First-principles data

PBEsol predicts that ferberite (FeWO4) (P2/c) has a mean atomic volume of 10.8 Å^3/atom. Measurements on it find a volume of 11.31 Å³/atom (diffraction).
r2SCAN+rVV10 gives cadmium(II) telluride a static k value of 10.4. In the lab, it shows a static permittivity of 10.31 (0 K, low-frequency capacitance).
r2SCAN gives diopside (calcium magnesium disilicate) (remark: of the electrons alone, at long wavelengths) a refraction index of 1.68 and a birefringence magnitude of 0.0371. In the lab, CaMgSi2O6 (C2/c) shows a refractive index of 1.695 (powder, white light) and a size of the birefringence of 0.029 (diopside, at 589 nm).
r2SCAN0 gives YGa (Cmcm) a net magnetization of 0.12 μB/atom.
B3LYP gives Heusler Mn2VAl a unit-cell parameter a of 6.220 Å. When it is measured, a = 5.897 Å.
vdW-DF2 predicts that paraelectric SbSI (Pnma) has an enthalpy of formation of -0.35 eV per atom. When SbSI (phase not stated) is measured, the formation enthalpy is -25.4 kcal/mol (vapour pressure measurement).
optB86b-vdW predicts that platinum has a mean atomic volume of 15.4 Å^3/atom. When it is measured, the volume is 15.09 Å³/atom (diffraction).
r2SCAN gives AlB2-type manganese diboride (P6/mmm) (remark: in its own antiferromagnetic order) a net magnetization of 0.00 μB/atom. Experimentally, it has a saturation moment per atom of 0.19 μB (per Mn atom, corrected for Mn3B4 impurity).
SCAN gives α-manganous sulfide a site-resolved spin magnetic moment of Mn of 4.29 μB. When MnS (Fm-3m) is measured, the ordered moment is 5 μB (α, for Mn, 4.2 K).
MACE-MPA-0 (a learned potential that was trained on PBE), at its own relaxed structure and not DFT's predicts that rutile osmium(IV) oxide has an enthalpy of formation of -0.82 eV per atom. Experimentally, it has a formation enthalpy of -294.7 kJ/mol (298 K, Kubaschewski thermochemical tables).
r2SCAN+rVV10 predicts that 2H-stannic sulfide has a K_0 of 36 GPa. Measurements on SnS2 (P-3m1) find a bulk modulus of 29 GPa (berndtite, single crystal, isothermal, linear P-V fit to 5 GPa, static compression).
r2SCAN0 gives RuB2-type osmium diboride an elastic modulus C33 of 836 GPa, an elastic modulus C44 of 206 GPa and an elastic modulus C66 of 227 GPa.
r2SCANh predicts that GdRh2 (Fd-3m) has an enthalpy of formation of -0.78 eV per atom. In the lab, it shows a formation enthalpy of -196 kJ/mol (give or take 0.017, by direct synthesis calorimetry).
BEEF-vdW predicts that beta-yttrium(III) fluoride has a unit-cell parameter a of 6.209 Å, a lattice parameter b of 6.989 Å and a lattice constant c of 4.889 Å. Experiment gives it a = 6.353, b = 6.85, c = 4.393 Å (diffraction, on the paper's own axes).
MS2 predicts that Sr2ZnSn2OS6 (P-421m) has a theoretical E_gap of 2.34 eV. Measurements on Sr2ZnSn2OS6 (P-421m) find a band gap of 3.52 eV.
vdW-DF3-opt2 predicts that manganese(II) metasilicate (P21/c) has a mean atomic volume of 11.6 Å^3/atom. Measurements on MnSiO3 (P21/c) find a volume of 11.39 Å³/atom (diffraction).
HSE06 gives magnesium monoxide a polycrystalline shear modulus G of 133 GPa, an orientation-averaged Young's modulus of 315 GPa, a ν_iso of 0.186, an elastic modulus C11 of 306 GPa, an elastic modulus C12 of 97.6 GPa and an elastic modulus C13 of 97.6 GPa. As measured, MgO (Fm-3m) has a shear modulus of 130.8 GPa (periclase, 298 K), a Young's modulus of 310 GPa (ceramic, 298 K), a Poisson's ratio of 0.18 (cubic), a C11 of 297.08 GPa (single crystal, 298 K) and a C12 of 95.1 GPa (periclase, single crystal, 298 K).
HSEsol predicts that BiMg2VO6 (Pnma) has an electronic dielectric constant of 3.64.
HSEsol gives Tm2ZnS4 (Pnma) a unit-cell parameter a of 13.195 Å, a lattice parameter b of 7.690 Å and a lattice constant c of 6.215 Å. When Tm2ZnS4 (Pnma) is measured, a = 13.308, b = 7.769, c = 6.285 Å (diffraction, on the paper's own axes).
LDA gives calcite-type magnesium carbonate an elastic modulus C33 of 164 GPa, an elastic modulus C44 of 62.5 GPa and an elastic modulus C66 of 98.3 GPa. Experimentally, it has a C33 of 156 GPa (magnesite), a C44 of 54.8 GPa (ultrasonic) and a C66 of 93 GPa (Brillouin scattering).
MACE-MPA-0 (a learned potential that was trained on PBE), at its own relaxed structure and not DFT's gives V5Si3 (I4/mcm) a mean atomic volume of 13.0 Å^3/atom. As measured, it has a volume of 13.21 Å³/atom (diffraction).
PBE0 predicts that NaI (Fm-3m) has a static k value of 7.7. Measurements on it find a static permittivity of 7.28 (NaCl structure, 288 K, at 1 MHz).
HSE06 predicts that manganous sulfate (Cmcm) has a unit-cell parameter a of 5.279 Å, a lattice parameter b of 8.133 Å and a lattice constant c of 6.887 Å. Experiment gives it a = 5.267, b = 8.046, c = 6.848 Å (diffraction, on the paper's own axes).
PBE+U gives Y3Fe5O12 (Ia-3d) a unit-cell parameter a of 12.493 Å. Experimentally, it has a = 12.376 Å.